First-principles data

We ran r2SCAN on BCu2InS4 (I-42m) and found that its volume is 17.2 Å3/atom. When the (121) surface of Pt31WS32 (Imm2) is calculated with r2SCAN (remark: may be polar), the E_surf is 1.14 J/m^2. We ran r2SCAN on the (10-10) surface of Na8Tl7Ni8ScF48 (P312) (remark: may be polar) and found that its E_surf is 0.75 J/m^2. When SbScZr2 (Cmcm) is calculated with r2SCAN, the theoretical density is 6.17 g/cc, the energy above the lowest-energy combination of other phases is 0 meV/atom, the cohesive energy E_c is 5.12 eV per atom and the electronic DOS g(E_F) is 0.89 per eV per atom. We ran r²SCAN, against HSE06's band edges on sulfur-site arsenic in B3 BeS and found that its defect donor level below the conduction band edge is 3.52 eV, its defect acceptor level above the valence band edge is 1.70 eV and its ionization energy of the deepest defect level, measured from the nearer band edge is 1.70 eV. We ran r2SCAN on the (11-1) surface of Ba2O10Ru3 (C2/m) and found that its E_surf is 0.70 J/m^2. When the aluminum interstitial in Bi10Ca2O17 (P1) is calculated with the study of a defect (r²SCAN+rVV10, against HSE06's band edges), the formation energy of the defect with the Fermi level at mid-gap, under growth conditions that favour it is 0.90 eV and the interstitial formation energy at mid-gap (elemental reference) is -4.23 eV. When the (110) surface of Ag2CdLu (Fm-3m) is calculated with r2SCAN, the E_surf is 1.09 J/m^2. We ran r²SCAN+rVV10 on As2BaO6 (C2/c) and found that its theoretical density is 5.05 g/cc, its energy above the lowest-energy combination of other phases is 16 meV/atom and its cohesive energy E_c is 4.79 eV per atom. We ran r2SCAN on Ge2Nb (P6_222) and found that its orientationally averaged coefficient of linear thermal expansion α_L at 300 K from fully quasiharmonic r²SCAN calculations is 10.1 10⁻⁶/K and its degree of cancellation of the positive thermal expansivity contribution by negative-γ phonon modes at T = 300 K (r2SCAN meta-GGA) is 0.00 %. We ran r2SCAN on Al3Ca3O14Si2Ta (P321) and found that its volume is 11.9 Å3/atom. We ran r2SCAN on O6ThTi2 (C2/c) and found that its bulk elastic modulus is 175 GPa. When Fe4LiMn2NaO24P6 (P1) is calculated with r²SCAN+U, the OH adsorption free energy is 1.66 eV. We ran HSE06+D3 on S3SnSr (Pnma) and found that its volume is 21.6 Å3/atom. When the (010) surface of FeIrO4 (Cmmm) is calculated with r2SCAN, the E_surf is 0.77 J/m^2. When interstitial C in Nd3SbTe2 (Immm) is calculated with r²SCAN+rVV10 (remark: 4f moments left out), the single-atom carbon binding energy in the host is -1.99 eV, the V(host + one C atom) − V(host) is 17.3 Å³ and the C-induced change in net cell magnetic moment (one atom added) is 0.00 μ_B. When the (331) surface of L21 AlHfNi2 (NSP calculation) is calculated with r2SCAN, the E_surf is 2.14 J/m^2. We ran r²SCAN+U on CrTiO3(OH) (Pmc21) and found that its theoretical density is 4.04 g/cc and its energy above the lowest-energy combination of other phases is 15 meV/atom. We ran HSE06 on Sr3Ga2N4 (C2/c) and found that its computed bandgap energy is 2.74 eV. When the hydrogen interstitial in BaPdSn3 (I4mm) is calculated with r2SCAN, the single-atom hydrogen binding energy in the host is -0.50 eV, the V(host + one H atom) − V(host) is 4.8 Å³ and the H-induced change in net cell magnetic moment (one atom added) is 0.00 μ_B. We ran r2SCAN on CoCuSn2Zr2 (I-42d) and found that its volume is 19.4 Å3/atom. We ran r2SCAN on Ca3Rh7B2 (R-3m) and found that its theoretical density is 7.67 g/cc, its energy above the lowest-energy combination of other phases is 36 meV/atom, its cohesive energy E_c is 5.26 eV per atom and its electronic DOS g(E_F) is 0.62 per eV per atom. We ran r²SCAN+rVV10 on the (001) surface of Hg3Se4Tl2 (C2/c) and found that its E_surf is 0.28 J/m^2. We ran an estimate of Ce³⁺'s light (PBEsol ΔSCF and a learned potential's force constants) on N11Si6Y3 (P4bm) and found that its estimated Stokes shift for trivalent cerium is 0.33 eV and its predicted full width at half maximum of each of the two Ce³⁺ emission sub-bands at 300 K is 255 meV.